PBE predicts that beta-LiAl in Fd-3m (+2% biaxial strain in the (111) plane) has a softest optical mode frequency at q = 0 (negative if unstable) of 252.3 cm-1.
rev-vdW-DF2 predicts that monoclinic WMoSe2Te2 in Cm, No. 8 (+1.2% strain applied along the [010] axis) has a m_e* of 0.52 m_e.
optB88-vdW gives trigonal HfTiS4 in P-3m1, No. 164 (uniaxially strained by +2.4% along [0001], zero transverse strain) a softest optical mode frequency at q = 0 (negative if unstable) of -75.44 cm-1.
PBEsol gives orthorhombic FeMnPtNi in Pmmm, No. 47 (+1% isotropic strain within the (001) plane) a density of electronic states g(E) within roughly 0.4 eV on either side of the Fermi level of 0.917 states/eV per atom, a largest local magnetic moment (spin contribution) of 3.135 μB, a strain energy of 1.918 meV per atom and an average in-plane stress (tensile positive) of 2.465 GPa.
PBEsol predicts that MnPd2Cu in Fm-3m has an enthalpy of formation of -0.2 eV/atom.
PBE gives rhombohedral CdSn3S4 in R-3m, No. 166 (+1.5% strain applied along the [0001] axis) (remark: doubtful: the gap is so narrow that the bands may be crossed or inverted) a theoretical energy gap of 0.1 eV.
Measurements on TiC (Fm-3m) find a volume of 10.13 Å³/atom (diffraction). PBE gives rock-salt TiC an atomic volume of 10 Å³ per atom.
PBE gives tetragonal Ta2Nb2CuAgAl10 in I4/mmm, No. 139 (+1% isotropic strain within the (001) plane) (remark: doubtful: the average over energy may be far from the value at the Fermi level itself, and can even change the other way) a density of electronic states g(E) within roughly 0.4 eV on either side of the Fermi level of 0.577 states/eV per atom.
When Ge (Fd-3m) is measured, the bulk modulus is 75.2 GPa (single crystal, 298 K, from single-crystal stiffnesses). LDA gives diamond-cubic Ge in Fd-3m, No. 227 a bulk modulus B_0 of 68 GPa.
PBE+D3(BJ) gives a sheet of GeSnI4 (biaxial in-plane strain ε = -1.5%) (remark: doubtful) a directional harmonic mean hole mass ⟨1/m_h*⟩⁻¹ of 1.280 m_e.
LDA gives cubic VFeCoGe in F-43m, No. 216 (-1.5% strain applied along the [111] axis) a density of electronic states g(E) within roughly 0.2 eV on either side of the Fermi level of 0.532 states/eV per atom, an average band velocity magnitude at E_F of 1.920 10⁵ m/s, a spin polarization near the Fermi level of 76.04 % and a largest local magnetic moment (spin contribution) of 1.025 μB.
LDA predicts that cubic AuLi in Pm-3m, No. 221 (in the PdLi lattice) has a density of electronic states g(E) within roughly 0.2 eV on either side of the Fermi level of 0.270 states/eV per atom.
HSEsol predicts that tetragonal Ca2SbTaO6 in I4/m, No. 87 has a theoretical minimum direct band gap of 2.573 eV.
AM05 predicts that nickeline (NiAs) in P6_3/mmc, No. 194 has a softest optical mode frequency at q = 0 (negative if unstable) of 123.5 cm-1.
Experimentally, BaSnGe3O9 (P-6c2) has a volume of 15.04 Å³/atom (diffraction). MACE-MPA-0 (machine-learned potential) gives hexagonal BaSnGe3O9 in P-6c2, No. 188 an atomic volume of 16 Å³ per atom.
PBE predicts that NbP in Fm-3m has an atomic volume of 16 Å³ per atom.
PBE predicts that Na2H2SbI in Pm has a m_e* of 0.12 m_e.
PBE gives monoclinic Nb4AsP3 in Cm, No. 8 (+3% isotropic strain within the (001) plane) a theoretical energy gap of 0.0 eV.
r2SCAN predicts that cubic YSn3 (remark: doubtful) has an average band velocity magnitude at E_F of 7.779 10⁵ m/s.
rigid-ion Morse (force field) predicts that tetragonal ZrTiO4 in I-4m2, No. 119 (+3% strain applied along the [001] axis) has a softest optical mode frequency at q = 0 (negative if unstable) of 212.5 cm-1.
As measured, unstrained TiCoSb (half-Heusler, F-43m) has a highest zone-centre phonon of 264 cm⁻¹ (300 K, Raman spectroscopy). PBEsol predicts that half-Heusler TiCoSb in F-43m, No. 216 (-3% isotropic strain within the (111) plane) (remark: without LO-TO splitting) has a highest optical phonon frequency at Γ of 288 cm-1.
WC predicts that tetragonal AgCuAl in I4mm, No. 107 (remark: doubtful: it includes the strain energy of another functional's geometry) has an enthalpy of formation of -0.1 eV/atom.
PET-OMat-S (machine-learned potential) gives monoclinic In3CuSn in Cm, No. 8 an atomic volume of 24 Å³ per atom.
PBE gives rhombohedral ZrPd4AuZn2 in R-3m, No. 166 (5 GPa) a density of electronic states g(E) within roughly 0.2 eV on either side of the Fermi level of 0.552 states/eV per atom.